Within DFT (PBEsol), Ru [Im-3m] is found to have an average volume per atom of 13.7 Å³/atom. Experiment gives Ru (P63/mmc) a volume of 13.57 Å³/atom (diffraction).

HfSi [Cmmm] was studied in DFT (PBEsol), where its average volume per atom equals 17.1 Å³/atom. Measurements on HfSi (Pnma) find a volume of 16.97 Å³/atom (diffraction).

monoclinic ordered ReS1.25Se0.75 [Pm, No. 6] (under biaxial strain of -4.5% in the (001) plane) was studied in optB88-vdW, where its density of states within about 0.4 eV of the Fermi energy equals 0.281 states/eV per atom.

Within vdW-DF-cx, ScGaN2 [R-3m] (on the lattice of ScInN2) is found to have a calculated band gap of 1.48 eV.

orthorhombic In3NPAs [Imm2, No. 44] (shear strain of +6.75% between the [010] and [001] directions) was studied in DFT (PBEsol), where its total energy per atom referenced to zero strain equals 12.27 meV/atom and its τ equals 2.599 GPa.

Within DFT (PBEsol), trigonal CrNiSTe [P3m1, No. 156] is found to have a density of states within about 0.2 eV of the Fermi energy of 0.584 states/eV per atom, an avg. Fermi velocity v_F of 3.053 10⁵ m/s, a degree of spin polarisation around E_F of 40.84 % and a maximum spin magnetic moment on a single atom of 2.544 μ_B.

Within DFT (PBEsol), tetragonal ScBAl2N4 [P-42m, No. 111] is found to have a density of 3.422 g/cc, a mean nearest-neighbour distance of 1.768 Å, a unit-cell parameter a of 4.393 Å, a cell length c of 4.168 Å and an average of the 4 shortest interatomic distances from the B site of 1.657 Å.

Within DFT (PBE), cubic SnO2 [Pa-3, No. 205] (under biaxial strain of -1% in the (111) plane) is found to have a unit-cell parameter a of 5.153 Å, a density of 7.315 g/cc, a mean nearest-neighbour distance of 2.097 Å, a minimum distance from O to its nearest neighbors of 2.092 Å, a maximum distance from O to its first-shell neighbors of 2.120 Å and an out-of-plane strain normal to (111) of 0.748 %. Measurements on unstrained SnO2 (P42/mnm) find a density of 6.95 g/cm³ (298 K).

orthorhombic Pb2BiNbO6 [Amm2, No. 38] was studied in r2SCAN+rVV10, where its average volume per atom equals 16.5 Å³/atom.

Ta [Im-3m] (+1% biaxial strain in the (001) plane) was studied in DFT (PBE), where its density equals 16.30 g/cc, its mean nearest-neighbour distance equals 2.882 Å, its minimum distance from Ta to its nearest neighbors equals 2.882 Å, its maximum distance from Ta to its first-shell neighbors equals 2.882 Å and its out-of-plane strain normal to (001) equals -1.152 %. When unstrained Ta (Im-3m) is measured, the density is 16.6 g/cm³ (bulk).

orthorhombic TaW4Mo3 [Cmmm, No. 65] (+2% uniaxial strain parallel to [010]) was studied in DFT (PBEsol), where its average volume per atom equals 15.9 Å³/atom.

Within DFT (PBE), tetragonal perovskite BaTiO3 is found to have an average volume per atom of 13.3 Å³/atom. Experimentally, it has a volume of 12.86 Å³/atom (diffraction).

Within DFT (PBEsol), tetragonal TiNbN2 [P4/mmm, No. 123] (-0.8% uniaxial strain parallel to [001]) (remark: doubtful: the k-mesh, or the interpolation on it, may be too coarse) is found to have a density of states within about 0.2 eV of the Fermi energy of 0.455 states/eV per atom and an avg. Fermi velocity v_F of 7.786 10⁵ m/s.

Within DFT (r2SCAN), HfGe5N8 [I-4] is found to have a unit-cell parameter a of 6.962 Å, a cell length c of 6.918 Å, a density of 6.474 g/cc and a mean nearest-neighbour distance of 1.856 Å.

rhombohedral ordered In0.5Ga0.5P0.75As0.25 [R3m, No. 160] (+2% uniaxial strain parallel to [0001]) was studied in DFT (r2SCAN), where its average volume per atom equals 23.9 Å³/atom.

hexagonal TiWN2 [P-6m2, No. 187] (under biaxial strain of -1% in the (0001) plane) was studied in DFT (r2SCAN), where its calculated band gap equals 0.00 eV.

Within DFT (PBEsol), monoclinic ordered W0.75Mo0.25STe [Pm, No. 6] (+1% uniaxial strain parallel to [010]) is found to have a density of states within about 0.4 eV of the Fermi energy of 0.321 states/eV per atom.

monoclinic HfNb5N6 [C2/m, No. 12] (-3.6% uniaxial strain parallel to [100]) was studied in DFT (r2SCAN), where its unit-cell parameter a equals 15.54 Å, its unit-cell edge length b equals 3.155 Å, its cell length c equals 5.619 Å, its density equals 9.329 g/cc, its mean nearest-neighbour distance equals 2.173 Å and its minimum distance from N to its nearest neighbors equals 2.150 Å.

Ag3Cd [P63/mmc] (-1% uniaxial strain along [11-20]) was studied in DFT (PBEsol), where its average strain perpendicular to the loading direction equals 0.366 %.

Within GFN1-xTB (tight binding), monoclinic HfSi5N8 [Pm, No. 6] (in the GeSi5N8 lattice) is found to have a harmonic average of the effective mass of holes over crystal directions of 2.472 mₑ.

C15 LaPt2 was studied in DFT (PBE), where its average volume per atom equals 20.3 Å³/atom. Experimentally, LaPt2 (Fd-3m) has a volume of 19.43 Å³/atom (diffraction).

tetragonal Cd3F2Br4 [I4/mmm, No. 139] was studied in HSE06@PBE, where its calculated direct gap E_g,dir equals 2.789 eV.

tetragonal MgTaNbO6 [P-421m, No. 113] (ε = -2.4% along [001], all other strain components zero) was studied in DFT (PBEsol) (remark: without LO-TO splitting), where its highest-frequency Γ mode without LO–TO splitting equals 884 cm^-1.

trigonal ScGe2SbTe5 [P3m1, No. 156] (+1.5% biaxial (0001) strain at constant perpendicular cell length) was studied in HSE03, where its calculated direct gap E_g,dir equals 0.647 eV.

monoclinic TiSi2N4 [Pm, No. 6] (under an applied pressure of 10 GPa) was studied in DFT (PBEsol) (remark: doubtful), where its harmonic average of the effective mass of holes over crystal directions equals 1.316 mₑ.

LaYAl2O6 [I-42m] (-1.5% uniaxial strain along [001]) was studied in DFT (PBEsol) (remark: doubtful), where its harmonic average of the effective mass of holes over crystal directions equals 1.157 mₑ.

Ge2BiAsTe5 [P3m1] was studied in r2SCAN+rVV10 (remark: doubtful: it includes the strain energy of another functional's geometry), where its ΔE_f equals -0.07 eV atom⁻¹.

tetragonal CdScAlTe4 [I-4, No. 82] was studied in DFT (r2SCAN), where its density equals 4.711 g/cc, its mean nearest-neighbour distance equals 2.690 Å, its unit-cell parameter a equals 6.236 Å, its cell length c equals 12.59 Å and its average of the 4 shortest interatomic distances from the Sc site equals 2.806 Å.

Within DFT (LDA), Mo3InS3 [P63/m] is found to have a min. optical phonon freq. at Γ (imag. as negative) of 40.57 cm^-1.

Within DFT (PBEsol), monoclinic Ta2WC3 [C2/m, No. 12] is found to have an average volume per atom of 10.7 Å³/atom.

Within hybrid DFT (HSE06), cubic perovskite KNbO3 is found to have a calculated band gap of 2.75 eV.

orthorhombic Fe2CSe [Pmc21, No. 26] (in the Fe2CTe lattice) was studied in DFT (PBEsol), where its mean nearest-neighbour distance equals 1.994 Å and its average of the 6 shortest interatomic distances from the Se site equals 2.483 Å.